orthorhombic CaZrO3 (Pnma), Si substituting for O (3-fold site), 1 in 24 by OFR2 => total magnetization of the cell 2 Bohr magnetons, highest spin moment of any atom 0.478 Bohr magnetons
Heusler Co2MnGa (Fm-3m), (110) surface, 8.0 Å film by DFT (PBEsol) => average DOS within approximately ±0.2 eV of the Fermi level 0.996 states/eV per atom, spin polarisation of the electronic states near the Fermi level 23.54 %, highest spin moment of any atom 3.138 Bohr magnetons
AgCu2SbTe4 (I-42m, No. 121), neutral Sb monovacancy (V_Sb), 40-atom simulation cell by DFT-LDA => average DOS within approximately ±0.4 eV of the Fermi level 0.518 states/eV per atom
GeSbTa, (100) surface slab, slab thickness of about 7 Å, surface indexed in the ordered cell by DFT (PBEsol) => work function Φ 4.46 eV
HfZrV4 (F-43m), neutral Zr-on-V antisite, 24-atom cell, from the pure elements by hybrid DFT (HSE06) (remark: doubtful: it includes the strain energy of another functional's geometry) => formation enthalpy 0.18 eV
CrMoPt14 (P4/mmm, No. 123), neutral Pt monovacancy (V_Pt) (site 3 of 5), 32-atom simulation cell by BEEF-vdW (remark: doubtful) => total magnetization of the cell 4.512 Bohr magnetons
AgAlCu2 (Pmmn, No. 59), (100) surface plane, film thickness 12.9 Å by vdW-DF-C09 => average DOS within approximately ±0.2 eV of the Fermi level 0.385 states/eV per atom
MnS3Zr (P21/m, No. 11), (100) surface plane, film thickness 13.9 Å by PBEsol+SOC => magnetic moment per atom 0.91 μ_B/atom
S2SeTe3Zn6 (Cm, No. 8), neutral Te monovacancy (V_Te) (site 3 of 3), 36-atom supercell, referenced to the pure elements by DFT (r2SCAN) => formation enthalpy 2.87 eV
Sr4Sb2N (I4/mmm), (100) surface, 7.5 Å film by DFT (r2SCAN) => average DOS within approximately ±0.2 eV of the Fermi level 0.713 states/eV per atom
N5Ti4 (I4/m, No. 87), (100) surface plane, film thickness 6.6 Å by PET-OMAD-S (machine-learned potential) => E_surf 1.79 J/m^2
NiGaF6 (R-3), (10-10) surface, 7.1 Å film by DFT (PBEsol) => IP 8.65 eV
CoGaSn (Ima2, No. 46) by AM05 => calculated energy gap 0.00 eV
CCoY (P42/mmc, No. 131), C-site O (O_C), 1 in every 8 substituted by hybrid DFT (HSE06) => average DOS within approximately ±0.4 eV of the Fermi level 0.175 states/eV per atom, spin polarisation of the electronic states near the Fermi level -12.60 %, highest spin moment of any atom 1.917 Bohr magnetons
AuCs2Sb (Cmcm, No. 63), neutral Sb-on-Au antisite defect (Sb_Au), 32-atom supercell, referenced to the pure elements by DFT (PBEsol) => formation enthalpy 0.66 eV
Ga3In5 (Fmmm, No. 69) by r2SCAN+D3(BJ) => mean atomic volume 22.8 Å3/atom
Cs2GeSe4 (C2/m, No. 12), Cs-site Ba (Ba_Cs) (site 2 of 2), 1 in every 12 substituted by DFT (r2SCAN) => lattice parameter a 15.30 Å, b 7.717 Å, c-axis lattice parameter 10.08 Å, average of the 10 shortest interatomic distances from the doping site 3.645 Å, relative change in volume per atom -2.059 %
BaO3Zr (I4/mcm, No. 140) by hybrid DFT (HSE06) => calculated maximum bandgap in the neighbourhood of the Fermi energy 4.813 eV, calculated occupied-unoccupied gap 4.813 eV; vs experiment: BaO3Zr (perovskite, Pm-3m): band gap 5.0 eV (powder, optical spectroscopy)
Ir3NiSi2 (P-4m2, No. 115), neutral Ni monovacancy (V_Ni), 24-atom supercell, referenced to the pure elements by r2SCAN+rVV10 => formation enthalpy 1.76 eV
Cu3Ta (P4/mmm, No. 123) by DFT (r2SCAN) => lattice parameter a 2.839 Å, c-axis lattice parameter 6.511 Å
AgRu2Y4 (R-3m, No. 166), (10-11) surface plane, film thickness 8.2 Å by DFT (r2SCAN) => average DOS within approximately ±0.2 eV of the Fermi level 0.771 states/eV per atom
Hf2NbO8Ti (Cmmm, No. 65), (010) surface plane, film thickness 10.2 Å by optB88-vdW => average DOS within approximately ±0.2 eV of the Fermi level 0.278 states/eV per atom, spin polarisation of the electronic states near the Fermi level 40.73 %, highest spin moment of any atom 0.570 Bohr magnetons
As2MgP2 (P21/c, No. 14) by WC => photon energy at which the absorption coefficient reaches 10 μm⁻¹ 1.694 eV, reflectivity R(λ = 589 nm) 38.84 %, refractive index at a wavelength of 589 nm 4.132, extinction coefficient at 589 nm 0.828, refractive index at a wavelength of 193 nm 1.464, extinction coefficient at 193 nm 2.646
Ga8PtY2 (P4/mmm, No. 123), neutral Ga monovacancy (V_Ga) (site 3 of 3), 33-atom supercell, referenced to the pure elements by DFT (PBEsol) (remark: doubtful) => formation enthalpy 0.84 eV
CuGaY4Zn2 (R-3m, No. 166), (11-20) surface plane, film thickness 9.9 Å by DFT (r2SCAN) => average DOS within approximately ±0.2 eV of the Fermi level 0.964 states/eV per atom
AlMg3Pt2Y3 (P-62m, No. 189), (10-10) surface plane, film thickness 19.3 Å by HISS+SOC (remark: doubtful) => average DOS within approximately ±0.2 eV of the Fermi level 0.555 states/eV per atom
Sc3Cu3SiGe2 (P-62m) by PET-OMAD-S (machine-learned potential) => Hill-averaged shear modulus GH 69.11 GPa, isotropic Young's modulus in the Voigt–Reuss–Hill (VRH) scheme 170.9 GPa, elastic constant C11 181.3 GPa, elastic constant C12 60.99 GPa, elastic constant C13 74.34 GPa, elastic constant C33 192.1 GPa
CoPtW2 (I4/mmm, No. 139), (100) surface plane, film thickness 3.8 Å by HSE03+SOC => work function Φ 4.68 eV
Cu3Al4 (R3m), (11-20) surface, 6.8 Å film by DFT-LDA (remark: doubtful) => average DOS within approximately ±0.2 eV of the Fermi level 0.453 states/eV per atom
Mg2Pb3S4Se (R-3m, No. 166), (11-20) surface plane, film thickness 4.0 Å by hybrid DFT (HSE06) => IP 5.78 eV
AlBInSb3 (Imm2, No. 44), (010) surface plane, film thickness 4.2 Å by DFT (PBEsol) => E_surf 0.47 J/m^2
AgGa4Zn7 (P-3m1, No. 164), neutral Ag monovacancy (V_Ag), 48-atom supercell, referenced to the pure elements by r2SCAN+D3(BJ) => formation enthalpy 0.68 eV